DFT results

SnGeSeS₃ in Pm, monoclinic by PBE+D3(BJ) → density ρ 4.666 g/cm³, mean NN distance 2.488 Å, a-axis length 5.847 Å, b-axis lattice constant 3.586 Å, c 6.221 Å, conventional unit cell angle β 90.49 °
MgZn₃Si₄N₈ in R3̄m, rhombohedral by PBE → density ρ 5.277 g/cm³, mean NN distance 1.995 Å, a-axis length 5.687 Å, c 14.99 Å, average distance from Zn to its 6 nearest neighbors 2.213 Å, average distance from Mg to its 6 nearest neighbors 2.209 Å
Ta₃TiGe₂Si₆ in C2, monoclinic by PBE → density ρ 8.341 g/cm³, mean NN distance 2.574 Å, a-axis length 8.741 Å, b-axis lattice constant 8.490 Å, c 4.853 Å, conventional unit cell angle β 90.04 °
NaIn3 in Fm-3m by PBE → density ρ 5.670 g/cm³, mean NN distance 3.269 Å, a-axis length 7.550 Å, average distance from Na to its 8 nearest neighbors 3.269 Å, average distance from In to its 8 nearest neighbors 3.269 Å
ordered Sc₀.₅Ga₀.₅N in P3m1, trigonal by PBEsol → density ρ 4.650 g/cm³, mean NN distance 1.997 Å, a-axis length 3.328 Å, c 15.94 Å, average distance from Ga to its 4 nearest neighbors 1.992 Å
Zn₆AlGa₃O₁₂ in Pm, monoclinic by PBE → density ρ 5.413 g/cm³, mean NN distance 1.971 Å, a-axis length 5.576 Å, b-axis lattice constant 3.215 Å, c 14.16 Å, conventional unit cell angle β 97.54 °
Co₅ZnO₈ in F4̄3m, cubic by PBEsol → density ρ 6.304 g/cm³, mean NN distance 1.902 Å, a-axis length 8.012 Å, average distance from Co to its 4 nearest neighbors 1.900 Å
ordered Hf₀.₈Zr₀.₂C in Immm, orthorhombic by r2SCAN → density ρ 11.43 g/cm³, mean NN distance 2.318 Å, a-axis length 3.289 Å, b-axis lattice constant 4.647 Å, c 16.44 Å, average distance from C to its 6 nearest neighbors 2.325 Å
ZnCdAl₄O₈ in F4̄3m, cubic by PBEsol → density ρ 4.881 g/cm³, mean NN distance 1.941 Å, a-axis length 8.257 Å, average distance from Cd to its 4 nearest neighbors 2.071 Å, average distance from Zn to its 4 nearest neighbors 1.994 Å
Al₃InSb₃As in R3m, rhombohedral by PBEsol → density ρ 4.577 g/cm³, mean NN distance 2.590 Å, a-axis length 8.667 Å, c 10.64 Å, average distance from In to its 4 nearest neighbors 2.748 Å, average distance from Al to its 4 nearest neighbors 2.628 Å
luzonite-type In₀.₂₅Ga₀.₇₅N by PBEsol → density ρ 6.402 g/cm³, mean NN distance 1.984 Å, a-axis length 4.619 Å, average distance from In to its 4 nearest neighbors 2.116 Å, average distance from Ga to its 4 nearest neighbors 1.965 Å
SnSi3GeC3 in Cm by r2SCAN → density ρ 4.551 g/cm³, mean NN distance 1.989 Å, a-axis length 11.25 Å, b-axis lattice constant 3.407 Å, c 6.022 Å, conventional unit cell angle β 99.71 °
W2MoGe6 in C222 by PBEsol → density ρ 11.12 g/cm³, mean NN distance 2.639 Å, a-axis length 4.785 Å, b-axis lattice constant 8.309 Å, c 6.754 Å, average distance from Ge to its 10 nearest neighbors 2.716 Å
RbAuI₂Br in P1̄, triclinic by PBEsol → density ρ 5.535 g/cm³, mean NN distance 2.770 Å, b-axis lattice constant 7.613 Å
NbMo2S6 in Cm by PBE+D3(BJ) → density ρ 5.084 g/cm³, mean NN distance 2.407 Å, a-axis length 5.561 Å, b-axis lattice constant 9.632 Å, c 6.107 Å, conventional unit cell angle β 107.6 °
CaZnCu₄ in P6̄m2, hexagonal by PBEsol → density ρ 6.647 g/cm³, mean NN distance 2.554 Å, a-axis length 5.094 Å, c 3.997 Å, average distance from Cu to its 6 nearest neighbors 2.490 Å, average distance from Zn to its 6 nearest neighbors 2.489 Å
Cd₂Hg₃ZnSe₃Te₃ in Cm, monoclinic by r2SCAN → density ρ 6.714 g/cm³, mean NN distance 2.667 Å, a-axis length 16.55 Å, b-axis lattice constant 4.442 Å, c 10.57 Å, conventional unit cell angle β 105.7 °
K₂La₂SiC₃O₁₂ in Pm, monoclinic by PBEsol → density ρ 3.656 g/cm³, mean NN distance 1.604 Å, a-axis length 6.335 Å, b-axis lattice constant 5.292 Å, c 8.293 Å, conventional unit cell angle β 90.23 °
Pb₂Si₄C₃Ge₃ in Cm, monoclinic by r2SCAN → density ρ 5.763 g/cm³, mean NN distance 2.046 Å, a-axis length 23.24 Å, b-axis lattice constant 3.202 Å, c 6.059 Å, conventional unit cell angle β 93.82 °
La₄HfTi₃O₁₄ in R3̄m, rhombohedral by r2SCAN → density ρ 6.305 g/cm³, mean NN distance 2.072 Å, a-axis length 7.434 Å, c 18.19 Å, average distance from Ti to its 6 nearest neighbors 1.994 Å, average distance from Hf to its 6 nearest neighbors 2.079 Å
SbI₃Cl₇F in P1, triclinic by PBE+D3(BJ) → density ρ 3.399 g/cm³, mean NN distance 2.368 Å, a-axis length 7.014 Å, b-axis lattice constant 7.146 Å, c 7.634 Å, nearest-neighbor distance averaged over Cl atoms 2.408 Å
Co₈Si₂VGe in Pm, monoclinic by PBEsol → density ρ 8.524 g/cm³, mean NN distance 2.318 Å, a-axis length 4.841 Å, b-axis lattice constant 3.689 Å, c 7.107 Å, conventional unit cell angle β 91.67 °
Sr2Mg3InAg2 in I4mm by PBEsol → density ρ 4.808 g/cm³, mean NN distance 3.037 Å, a-axis length 4.921 Å, c 16.50 Å, average distance from Mg to its 5 nearest neighbors 2.934 Å, average distance from In to its 5 nearest neighbors 2.976 Å
Be₄SiGe₃As₄P₄ in Cm, monoclinic by PBE → density ρ 3.885 g/cm³, mean NN distance 2.256 Å, a-axis length 13.02 Å, b-axis lattice constant 7.533 Å, c 7.515 Å, conventional unit cell angle β 125.1 °
InAlO₃ in R3c, rhombohedral by PBEsol → density ρ 6.177 g/cm³, mean NN distance 1.934 Å, a-axis length 5.147 Å, c 13.34 Å, average distance from Al to its 6 nearest neighbors 1.939 Å
MnBiFeRuO₆ in R3, rhombohedral by PBEsol (remark: not the ground state) → density ρ 7.595 g/cm³, mean NN distance 1.969 Å, a-axis length 5.302 Å, c 13.92 Å, average distance from Fe to its 3 nearest neighbors 1.941 Å, average distance from Ru to its 3 nearest neighbors 2.016 Å
germanium(IV) oxide (GeO₂) in P6₄22, hexagonal by PBE → density ρ 3.441 g/cm³, mean NN distance 1.751 Å, a-axis length 5.426 Å, c 5.941 Å, average distance from Ge to its 4 nearest neighbors 1.751 Å [observed: GeO2 (amorphous, vitreous): density = 3.637 g/cm³ (298 K)]
NaLiTaNbO6 in R3 by PBEsol → density ρ 5.556 g/cm³, mean NN distance 1.975 Å, a-axis length 5.278 Å, c 14.86 Å, average distance from Nb to its 3 nearest neighbors 1.904 Å, average distance from Ta to its 3 nearest neighbors 1.900 Å
HfTi3O8 in Immm by PBE → density ρ 5.569 g/cm³, mean NN distance 1.975 Å, a-axis length 6.075 Å, b-axis lattice constant 6.622 Å, c 6.672 Å, average distance from Ti to its 6 nearest neighbors 1.986 Å
hexagonal barium vanadium trisulfide by PBE → density ρ 4.233 g/cm³, mean NN distance 2.573 Å, a-axis length 6.718 Å, c 5.709 Å, average distance from V to its 6 nearest neighbors 2.377 Å [observed: density = 4.28 g/cm³ (hexagonal, X-ray diffraction), a = 6.719, c = 5.619 Å (diffraction)]
SnPbSi₂ in P3m1, trigonal by LDA → density ρ 5.808 g/cm³, mean NN distance 2.596 Å, a-axis length 4.246 Å, c 6.998 Å, average distance from Si to its 4 nearest neighbors 2.608 Å, average distance from Pb to its 4 nearest neighbors 2.627 Å
SrLaCuBO₅ in P4bm, tetragonal by PBEsol → density ρ 5.739 g/cm³, mean NN distance 1.834 Å, a-axis length 5.449 Å, c 7.424 Å, average distance from Sr to its 8 nearest neighbors 2.743 Å